Calculations on a CdPbSe2(100) slab in Pmn21, orthorhombic (6.1 Å thin film) with HSE06@PBE yield a calculated direct gap E_g,dir of 1.348 eV.

As measured, CdSe (P63mc) has a band gap of 1.74 eV (α, 298 K). With WC, we obtain for wurtzite CdSe a calculated direct gap E_g,dir of 0.471 eV.

Calculations on a Cd2IP(11-20) slab in R3m, rhombohedral (8.7 Å thin film) with PBEsol yield a calculated direct gap E_g,dir of 1.396 eV.

In experiments on MgN2Si (Pna21), the smallest direct gap is 6.35 eV (film, optical transmittance). With PBE, we obtain for a MgN2Si(11-20) slab in R3m, rhombohedral (4.6 Å thin film) a calculated direct gap E_g,dir of 1.356 eV.

Calculations on an ultrathin sheet of Al2GaInSe3Te in Cm, monoclinic (number of layers: 1) with HSE06@PBE yield a calculated direct gap E_g,dir of 2.532 eV.

Calculations on a BiCuOSe(100) slab in P4/nmm, tetragonal (4.0 Å thin film) with PBE yield a calculated direct gap E_g,dir of 0.493 eV.

Calculations on a sheet of Bi2Sb2Se3Te3 in Cm (2 layers) with HSE06@PBE yield a calculated direct gap E_g,dir of 0.757 eV.

With HSE06@PBE, we obtain for a BiBrCdS2(100) slab in C2/m, monoclinic (6.6 Å thin film) a calculated direct gap E_g,dir of 1.795 eV.

With GLLB-SC, we obtain for an ultrathin sheet of ordered GaSe0.75S0.25 in Cm, monoclinic (N = 2 layers) a calculated direct gap E_g,dir of 2.807 eV.

As measured, bulk HfO2 (monoclinic, P21/c) has a smallest direct gap of 5.61 eV (powder, 300 K, diffuse reflectance). With PBEsol, we obtain for an anatase HfO2(001) slab (10.5 Å thin film) a calculated direct gap E_g,dir of 3.720 eV.

Calculations on a GeN2OSi(010) slab in Cm, monoclinic (4.5 Å thin film) with HSEsol yield a calculated direct gap E_g,dir of 2.091 eV.

With HSE06@PBE, we obtain for a HfMoO5(010) slab in Cm, monoclinic (9.6 Å thin film) (remark: doubtful: the cells may differ in a second way, such as a distortion that only some of them made, so their differences needn't come from the stated change) a calculated direct gap E_g,dir of 3.396 eV.

Calculations on orthorhombic N2SiZn with HSE06 yield a calculated direct gap E_g,dir of 4.971 eV.

Calculations on the (11-20) surface of SiGe in R-3m (7.9 Å film, hydrogen-capped) with HSE06 yield a calculated direct gap E_g,dir of 1.803 eV.

Experimentally, ScCuO2 (3-layer polytype, R-3m) has an optical gap of 3.88 eV (powder, UV-vis absorption spectra). With HSEsol, we obtain for 2H-ScCuO2 in P63/mmc a calculated direct gap E_g,dir of 3.704 eV.

Calculations on La4N2Se3 in Pnnm, orthorhombic with HSEsol yield a calculated direct gap E_g,dir of 2.109 eV.

Calculations on an ordered Cd0.5Zn0.5S(11-20) slab in P3m1, trigonal (3.9 Å thin film) with PBE0@PBE yield a calculated direct gap E_g,dir of 4.487 eV.

Calculations on ordered ZnSe0.5S0.5 in P3m1, trigonal with PBE0+D3(BJ)-ATM yield a calculated direct gap E_g,dir of 3.287 eV.

Calculations on an As2Ga3N(11-20) slab in P3m1, trigonal (5.6 Å thin film) with MS2 yield a calculated direct gap E_g,dir of 0.876 eV.

Measurements on GaP (P63mc) find a band gap of 2.19 eV (nanostructure, film, 10 K, photoluminescence excitation). Calculations on the (10-10) surface of wurtzite GaP in P63mc (13.3 Å film) with rSCAN yield a calculated direct gap E_g,dir of 1.812 eV.

With HSE06, we obtain for a (100)-cut slab of MgTe3Zn2 (film thickness ~11 Å, {110}-oriented with respect to the parent cubic axes) a calculated direct gap E_g,dir of 2.851 eV.

With r2SCAN, we obtain for an ultrathin sheet of Cl2NbS2 in C2/m, monoclinic (number of layers: 1) a calculated direct gap E_g,dir of 1.889 eV.

Calculations on the (11-20) surface of TlYS2 in R-3m (5.9 Å film) with HSE06@PBE yield a calculated direct gap E_g,dir of 2.119 eV.

With HSE06@PBE, we obtain for a Cd2S2SeZn(100) slab in I-4m2, tetragonal (4.1 Å thin film) a calculated direct gap E_g,dir of 2.868 eV.